First-principles data

Crystal & Symmetry & System & Theory & Remark & Result & measured \\
\hline
Ga₄GeSb₂Te & I-4, no. 82 & - & HSE06+D3 & - & computed bandgap 1.05 eV & - \\
CuPO₃ & R-3, no. 148 & - & r²SCAN & - & ΔEf -1.70 eV/atom & - \\
CaSr₂F₆ & Immm, no. 71 & - & r²SCAN & - & net magnetic moment μ 0.00 μB per atom & - \\
InAgGeSe₄(101) & I-4, no. 82 & - & r2SCAN+rVV10 & - & surface energy per unit area 0.54 J m-2 & - \\
Ga2SnTe & I-42d & - & r2SCAN+rVV10 & - & ΔEf -0.17 eV/atom & - \\
Hf₂Ca₃O₇ & Cmc2₁, no. 36 & - & r²SCAN & - & bulk modulus B 150 GPa & - \\
SnGa₄Sb₂Se & I-4, no. 82 & - & r²SCAN & - & ρ 5.35 g/cc; formation energy ΔEcp relative to the most competing phases 56 meV per atom; cohesive energy (E_coh) 3.01 eV/atom & - \\
Sn₂Zr & Fddd, no. 70 & - & r²SCAN & - & average energy of a set of vacancies 1.82 eV & - \\
FeZn₃Hg₈Te₁₂ & P1, no. 1 & - & r2SCAN+rVV10 & - & ρ 7.27 g/cc; formation energy ΔEcp relative to the most competing phases 20 meV per atom; cohesive energy (E_coh) 2.14 eV/atom & - \\
AgOCN & P2₁/m, no. 11 & - & HSE & - & computed smallest direct band-gap energy Eg,dir 4.60 eV; computed electronic band gap Eg with SOC included 4.43 eV & - \\
K₂Se₂O₇ & C2/c, no. 15 & - & r²SCAN & - & ρ 3.20 g/cc; formation energy ΔEcp relative to the most competing phases -32 meV per atom; cohesive energy (E_coh) 3.63 eV/atom & - \\
LiCu15Zn8Ge8S32 & P-4 & - & r2SCANh & - & computed electronic band gap Eg with SOC included 1.57 eV; ρ 4.32 g/cc; formation energy ΔEcp relative to the most competing phases 5 meV per atom & - \\
AlZn₂AgSe₄ & I-4, no. 82 & - & DD-RSH-CAM with spin-orbit coupling & - & computed bandgap 2.56 eV & - \\
Rh₄Hf₃Si₄ & Immm, no. 71 & - & r²SCAN & - & computed bandgap 0.00 eV & - \\
Sb12SiO20 & I23 & - & r²SCAN & - & ΔEf -1.48 eV/atom & - \\
half-Heusler ZnLiP & - & start: r²SCAN & G0W0@r2SCAN & - & smallest vertical quasi-particle gap at the G₀W₀ level with an r²SCAN reference 2.56 eV; ΔEg (direct minus fundamental, G0W0 from r²SCAN) 0.46 eV & - \\
IrSc₃O₇ & Pm, no. 6 & - & r²SCAN & - & ρ 5.91 g/cc; formation energy ΔEcp relative to the most competing phases 64 meV per atom; cohesive energy (E_coh) 6.38 eV/atom & - \\
Ni₅CoY₂(01-12) & R3m, no. 160 & - & r²SCAN & - & surface energy per unit area 1.75 J m-2 & - \\
Al₅Pt₃Y₂ & Ibam, no. 72 & - & r²SCAN & - & cell volume per atom 18.4 A^3/atom & - \\
anatase-type TaON & - & - & HSE & - & computed smallest direct band-gap energy Eg,dir 3.06 eV; computed electronic band gap Eg with SOC included 2.63 eV & TaON (C2/m): smallest direct gap = 2.59 eV (powder, optical); TaON (P21/c): band gap = 2.5 eV \\
CrScTeO₆ & P321, no. 150 & neutral vacancy on the oxygen sublattice (V_O) & r²SCAN & - & net magnetic moment of the vacancy supercell relative to the pristine supercell 0.00 Bohr magnetons & - \\
rhombohedral In₂O₃ & - & - & a search for surface states (r2SCAN) & may differ on a face or cut of like energy & computed band gap of the surface at the semilocal level 1.48 eV & - \\
Ni₃Pr₂Ge₅ & Ibam, no. 72 & - & GGA-PBEsol & - & shear elastic modulus 65 GPa; elastic modulus 165 GPa & - \\
GeMoO₂ & P-1, no. 2 & - & r²SCAN & - & ΔEf -1.39 eV/atom & - \\
SnGeSe₂ & Pmc2₁, no. 26 & - & the study of doping limits (r2SCAN+rVV10, against HSE06's band edges) & - & n-type dopability limit below the conduction-band minimum (CBM) 0.35 eV; p-type doping limit above the VBM -0.16 eV & - \\
Ti7VN8 & Fm-3m & - & r²SCAN & - & ρ 5.48 g/cc; formation energy ΔEcp relative to the most competing phases 5 meV per atom; cohesive energy (E_coh) 6.60 eV/atom; total density of states (TDOS) at EF 0.36 per eV per atom & - \\
InYS₃ & Cmc2₁, no. 36 & neutral vacancy on the sulfur sublattice (V_S), S-rich & HSE06+D3 & - & defect formation energy 2.51 eV & - \\
Pd₅B & P2₁/c, no. 14 & - & revTPSS & - & cell volume per atom 13.5 A^3/atom & - \\
MgHg2Te3 & Cc & - & r²SCAN & - & bulk modulus B 39 GPa & - \\
CuPdO2 & P42/mmc & - & r²SCAN & - & ΔEf -0.69 eV/atom & - \\
Ce7O12 & R-3 & - & r²SCAN & - & shear elastic modulus 59 GPa; elastic modulus 157 GPa & - \\
NiMg₁₁La & C2/m, no. 12 & - & r²SCAN & - & ρ 2.66 g/cc; formation energy ΔEcp relative to the most competing phases 33 meV per atom; cohesive energy (E_coh) 2.17 eV/atom; total density of states (TDOS) at EF 0.51 per eV per atom & - \\